PBEsol gives Y2Ir3Ga (#166) a density of states within about 0.4 eV of the Fermi level of 0.645 states/eV per atom.
M08-HX predicts that W_V in NiVO4 (#74) (1 in 6) (remark: doubtful) has a calculated widest gap near the Fermi level of 2.171 eV and a calculated gap between filled and empty levels of 2.171 eV.
HSE06 predicts that the Ag2SnSe3(010) surface (#44) (6.3 Å film) (remark: doubtful: it includes the strain energy of another functional's geometry) has a surface energy of 0.16 J/m2.
WC predicts that neutral Vac_O in Sc6O (#162) (28-atom cell) has a density of states within about 0.4 eV of the Fermi level of 1.501 states/eV per atom.
PBEsol gives the Ti2Ni2Al(100) surface (#127) (13.4 Å film) a calculated band gap of 0.00 eV.
PBEsol gives neutral Vac_Mg (site 1 of 3) in Mg3Ga2O6 (#160) (33-atom cell) a net spin moment of the cell of 2 μB and a largest spin moment on one atom of 0.467 μB.
r²SCAN predicts that neutral Vac_Ag in La3Pt7Ag2 (#12) (36-atom cell) has a mean outward shift of the defect site's first shell of neighbours of -0.116 Å and a largest shift of a host atom of 0.720 Å.
Experiment gives bulk Mg3N2 (Ia-3) a band gap of 2.8 eV. LDA predicts that the Mg3N2(10-10) surface (#194) (9.0 Å film) has a calculated band gap of 0.39 eV.
HSE06 gives the Rb2SrSn2Se4(010) surface (#12) (4.2 Å film) a surface energy of 0.22 J/m2.
PBEsol gives a neutral Ag-on-Ti antisite (next to 8 Al, 2 Ni and 2 Ti) in Ti4NiAgAl6 (Imm2) (24-atom cell, from the pure elements) a formation energy of 1.64 eV.
AM05 predicts that Cd5RuTe6 (#1) (close pair) (remark: doubtful: it includes the strain energy of another functional's geometry) has an interaction energy of the pair (negative for attraction) of -2.046 eV.
PBEsol gives the RhNi3(100) surface (#139) (7.1 Å film) a surface energy of 2.64 J/m2.